ZnO(10-10), thickness t = 5.7 Å
functional: PBEsol
ionization energy: 5.9 eV
experiment: ionisation energy 7.82 eV ((10-10) face)

monoclinic HfO2(010) (P2_1/c), thickness t = 10.4 Å
functional: LDA
electron affinity: 2.1 eV
experiment: HfO2 (phase not stated): electron affinity 2.7 eV